Calculated properties

Task: estimate the r2SCAN result for Au7In2Ga2 (C2/m) (at 5 GPa).
Answer: V/N 19 Å³ per atom

Q: What does PBEsol give for hexagonal intermetallic ScIrNiGa (P6_3mc)?
A: The V/N is 15 Å³ per atom.

Q: What does rVV10 give for triclinic C12H18As2O5 (P1) (1.5 GPa)?
A: The V/N is 9 Å³ per atom.

Q: What does MACE-MPA-0 (machine-learned potential) give for tetragonal intermetallic Ti6IrCo (I4/mmm)?
A: The V/N is 16 Å³ per atom.

Q: What does r2SCAN give for ZrTi2Pt2NiGe3 (Imm2)?
A: The V/N is 17 Å³ per atom.

Q: What does PET-OMAD-S (machine-learned potential) give for In2O3 (Pbcn)?
A: The V/N is 12 Å³ per atom.
In experiments on In2O3 (R-3c), the volume is 12.61 Å³/atom (diffraction).

Task: estimate the r2SCAN result for monoclinic ordered LaAl0.75In0.25 (C2/m).
Answer: V/N 27 Å³ per atom

Task: estimate the r2SCAN result for trigonal intermetallic CoNi4Al5 (P3m1) (4 GPa) (remark: doubtful).
Answer: V/N 12 Å³ per atom